Simulation summary

CdZn2Te3 (I-4m2) was studied in bond-order (force field), where its cell volume per atom equals 29.5 Å3/atom.
Within PET-OMAD-S (machine-learned potential), CsZr$_{2}$As$_{2}$ (I4/mmm) is found to have a cell volume per atom of 30.4 Å3/atom.
MoSeTe (Pmma) was studied in PET-OMAD-S+D3(BJ) (machine-learned potential), where its cell volume per atom equals 20.8 Å3/atom.
L12 FeCu$_{3}$ was studied in LDA (remark: not the ground state), where its cell volume per atom equals 11.1 Å3/atom.
Within PBE, Mg$_{4}$SeTe$_{3}$ (Cm) is found to have a cell volume per atom of 32.4 Å3/atom.
CoAl (R-3m) was studied in CHGNet 0.3.0 (machine-learned potential), where its cell volume per atom equals 12.4 Å3/atom.
Within PBEsol, Ta$_{4}$WC$_{5}$ (Immm) is found to have a cell volume per atom of 10.8 Å3/atom.
Zr$_{2}$SO$_{3}$ (Pmn2$_{1}$) was studied in r²SCAN, where its cell volume per atom equals 12.1 Å3/atom.
Experimentally, NbC (Fm-3m) has a volume of 11.16 Å³/atom (diffraction). Within PET-MAD-S 1.6 (machine-learned potential), NbC (P6$_{3}$/mmc) is found to have a cell volume per atom of 13.1 Å3/atom.
In experiments on GaN (P63mc), the volume is 11.52 Å³/atom (diffraction). wurtzite GaN (P6$_{3}$mc) was studied in PBEsol, where its cell volume per atom equals 11.4 Å3/atom.
Experimentally, Cu3SbSe4 (I-42m) has a volume of 22.59 Å³/atom (diffraction). famatinite-type Cu$_{3}$SbSe$_{4}$ was studied in MACE-MPA-0 (machine-learned potential), where its cell volume per atom equals 23.6 Å3/atom.
Within MACE-MPA-0 (machine-learned potential), rhombohedral BiAlO$_{3}$ (R3c) is found to have a cell volume per atom of 11.6 Å3/atom.
NiCu$_{5}$ (C2/m) was studied in PET-OMat-S (machine-learned potential), where its cell volume per atom equals 11.6 Å3/atom.
In the lab, CaS (Fm-3m) shows a volume of 23.03 Å³/atom (diffraction). rock-salt CaS (Fm-3m) was studied in vdW-DF-cx, where its cell volume per atom equals 22.7 Å3/atom.
When Cs2SnCl6 (Fm-3m) is measured, the volume is 30.77 Å³/atom (diffraction). Cs$_{2}$SnCl$_{6}$ (I4/mmm) was studied in r²SCAN+rVV10, where its cell volume per atom equals 30.2 Å3/atom.
Within MACE-MPA-0 (machine-learned potential), Pt$_{6}$SiGe$_{3}$ (C2/m) is found to have a cell volume per atom of 16.1 Å3/atom.
BiAsN$_{2}$F$_{2}$ (C2/c) was studied in MACE-MPA-0+D3(BJ) (machine-learned potential), where its cell volume per atom equals 16.4 Å3/atom.
Pt$_{3}$Ge (C2/m) was studied in MACE-MPA-0 (machine-learned potential), where its cell volume per atom equals 15.6 Å3/atom.
Within PBEsol, wurtzite SnC is found to have a cell volume per atom of 15.9 Å3/atom.
Within PBE+D3(BJ), Sn3S4Se2 (C2/m) is found to have a cell volume per atom of 23.6 Å3/atom.
Experimentally, Zr2Ga (I4/mcm) has a volume of 20.39 Å³/atom (diffraction). Within PBEsol, Zr$_{2}$Ga (I4/mcm) is found to have a cell volume per atom of 19.7 Å3/atom.
Pb₄TeSSe₂ (I4/mmm) was studied in PBEsol, where its cell volume per atom equals 29.1 Å3/atom.
In experiments on Au (Fm-3m), the volume is 16.88 Å³/atom (293 K, diffraction). face-centered cubic Au was studied in PBEsol, where its cell volume per atom equals 17.0 Å3/atom.
zincblende AlP (F$\bar{4}$3m) was studied in LDA, where its cell volume per atom equals 20.0 Å3/atom.